DFT results

At the PET-OMAD-S (machine-learned potential) level, V2TaC2 [No. 166] shows a stiffness matrix element C44 of 86.31 GPa, a Poisson's ratio (Voigt–Reuss–Hill average) of 0.295, a longitudinal sound velocity vl (polycrystalline) of 6.436 km s⁻¹, a polycrystalline shear wave velocity of 3.472 km s⁻¹ and a θD from the mean sound velocity of 521.1 K. When YTaO4 (P2/c) is measured, the volume is 12.21 Å³/atom (diffraction). At the DFT-r2SCAN level, YTaO4 [I41/amd] shows a mean atomic volume of 15 A^3/atom. According to DFT-PBEsol, ZnAg2SiTe4 [No. 121] has a mean atomic volume of 29 A^3/atom. At the vdW-DF3-opt2 level, ordered LiCl0.5Br0.5 [No. 115] (pressurized to 1 GPa) shows a mean atomic volume of 22 A^3/atom. According to DFT-PBEsol, La2Ge2Se [No. 166] (pressurized to 6 GPa) (remark: without LO-TO splitting) has a highest Γ-point phonon frequency of 233 cm^-1. According to r2SCAN+D3(BJ)-ATM, Rb4OBrI [No. 107] (at the lattice parameters of K4OBrI) (remark: doubtful) has a static dielectric constant of 6. At the DFT-r2SCAN level, Zn2CdS2Se [No. 119] (pressurized to 1 GPa) shows a relative volume change of -1.420 %. At the DFT (LDA) level, NiAu [P4/nmm] (at 6 GPa) shows a magnetization M of 0.2 Bohr magnetons per atom. According to DFT-r2SCAN, Y3MgO [No. 221] has a heat of formation of -1.3 eV per atom. According to DFT-r2SCAN, KRb2TeH [No. 123] (uniaxially strained by +2% along [100]) has a static dielectric constant of 13. In experiments on ZrO2 (tetragonal, P42/nmc), the refractive index is 2.05 (film, visible region, approximate). According to HSE06+BSE, ZrO2 [P42/nmc] (at 15 GPa) has a refractive index n at 589 nm with electron-hole interaction of 2.350. According to DFT-HSE06, In4YLa3O12 [No. 6] has a heat of formation of -2.6 eV per atom. According to DFT-HSE06, Cu4TiAgPt4 [No. 47] (pressurized to 10 GPa) has a mean atomic volume of 13 A^3/atom. According to vdW-DF, Mn2LaGeSi [No. 107] has a mean atomic volume of 19 A^3/atom. At the PET-OMat-S (machine-learned potential) level, CuIrY2C [No. 123] shows a mean atomic volume of 19 A^3/atom. According to DFT-HSE06, Ba2SSe [R-3m] (-0.8% uniaxial strain along [0001]) has a calculated direct band gap of 3.152 eV, a strain energy of 0.359 meV per atom and a σ_uniaxial (tensile > 0) of -0.372 GPa. When K2Te (Fm-3m) is measured, the volume is 45.15 Å³/atom (diffraction). At the DFT (LDA) level, antifluorite K2Te shows a mean atomic volume of 41 A^3/atom. According to DFT (LDA), CaAu2Si2 [I4/mmm] has an average DOS within approximately ±0.2 eV of the Fermi level of 0.275 states/eV per atom. At the evGW0@r2SCAN level, AlGa2SbAs2 [No. 8] shows a calculated direct band gap of 1.707 eV. According to DFT-PBEsol, AlZn2Ni3 [No. 65] has a heat of formation of -0.4 eV per atom. According to rev-vdW-DF2, TaAl [P21/m] has an average DOS within approximately ±0.2 eV of the Fermi level of 0.496 states/eV per atom and a ⟨vF⟩ of 4.232 10⁵ m/s. At the DFT-r2SCAN level, VWTaO6 [P42nm] (remark: not the ground state) shows a theoretical density of 8.408 g/cm3, a mean distance to the closest neighbouring atom of 1.968 Å, a cell length a of 4.758 Å, a lattice constant c of 8.927 Å and a W-site bond length averaged over the 6 nearest neighbours of 1.981 Å. At the r2SCAN+D3(BJ) level, ZrTi5Te4 [Cmmm] shows a heat of formation of -0.7 eV per atom. According to MACE-MPA-0 (machine-learned potential), ordered HgS0.5Se0.5 [No. 122] has a heat of formation of -0.2 eV per atom.